Simulation summary

| compound | symmetry | system | theory | remark | result | lab value |
|---|---|---|---|---|---|---|
| Ag7Pt3(110) | Pmm2 | film thickness 4.6 Å | EAM (force field) | - | surface energy 1.26 J/m² | - |
| Mg3ZnSi2O8 | P-3m1 | Ga substituting for Si, 1 in 6 | PBEsol | - | net spin moment of the cell 0.997 μB; largest spin moment on one atom 0.097 μB | - |
| PtSn2S4Se2 | Cm | atomically thin sheet, 2L | GLLB-SC | - | calculated smallest direct gap 2.017 eV | - |
| V5MnB8 | C2 | - | HSE06 | - | calculated band gap 0.00 eV | - |
| Mo4WGe10(010) | Fmmm | film thickness 8.2 Å | HSEsol | - | work function 4.52 eV | - |
| AgPt3Ca4(10-10) | R-3m | film thickness 7.1 Å | r2SCAN | - | calculated band gap 0.00 eV | - |
| CdMg2S2Se(100) | Cmc21 | film thickness 12.3 Å | r2SCAN+D4 | doubtful: it includes the strain energy of another functional's geometry | surface energy 0.68 J/m² | - |
| Ag3NaFr4S4 | C2/m | - | PBEsol | - | bulk modulus 15 GPa | - |
| Al7MgSr2 | P-4m2 | silicon incorporated on the aluminum sublattice (SiAl) (site 3 of 5), 1 out of 28 | r2SCAN+rVV10 | doubtful: it includes the strain energy of another functional's geometry | substitution energy 0.33 eV | - |
| Bi2RuZr6 | P31m | scandium incorporated on the zirconium sublattice (ScZr) (13-fold site), 1 out of 18 | r2SCAN+SOC | doubtful: it includes the strain energy of another functional's geometry | substitution energy -0.27 eV | - |
| CuTeSe(110) | P213 | film thickness 8.9 Å | HSE06 | - | density of states within about 0.2 eV of the Fermi level 0.366 states/eV per atom | - |
| CdHg2SSeTe | Imm2 | - | r2SCAN | - | calculated band gap 0.00 eV | - |
| Mg3Ge2 | P43212 | - | LDA | doubtful: it includes the strain energy of another functional's geometry | formation energy -0.10 eV per atom | - |
| NbBa2N3 | C2/c | neutral niobium vacancy (VNb), 24-atom cell, μi = μi(pure element) | HSE06 | doubtful: it includes the strain energy of another functional's geometry | formation energy 12.13 eV | - |
| wurtzite-stannite SnHgAg2Se4 | - | - | r2SCAN | - | lattice constant a 8.476 Å; lattice constant b 7.497 Å; lattice constant c 7.102 Å; density 6.262 g/cm³; mean distance to the nearest neighbour 2.589 Å; mean distance from Se to its 4 nearest neighbours 2.641 Å | a = 8.461, b = 7.34, c = 6.99 Å (diffraction, on the paper's own axes), density = 6.523 g/cm³ (orthorhombic, calculated from X-ray cell) |
| LaZnNiGe2 | I-4m2 | - | HSE06 | - | calculated band gap 0.00 eV | - |